formula  space group  case  functional  remark  maximum local spin moment [μB]  measured
LiHSe  Cc  substitutional arsenic on the selenium site, 1 in every 24 substituted  HISS  doubtful: the result may have an error that comes from the set-up or the analysis  0.102  -
rutile MnO2  -  -  hybrid DFT (HSE06)  -  2.514  ordered moment 2.34 μB (for Mn)
HoVO4  I41/a  (001) slab, 5.5 Å thick layer  hybrid DFT (HSE06)  -  3.940  -
HfZr3VN5  I4mm  (110) slab, 6.7 Å thick layer  HSE12s  not the ground state  2.123  -
BaVS3  C2221  (110) slab, 11.4 Å thick layer  DFT (r2SCAN)  -  1.014  -
UPd2S4  C2/c  -  mBEEF  -  2.073  -
Cs2MnBr6  Fm-3m  -  HISS  -  3.772  -
CaCr2O6  C2/m  -  mTASK  -  1.339  -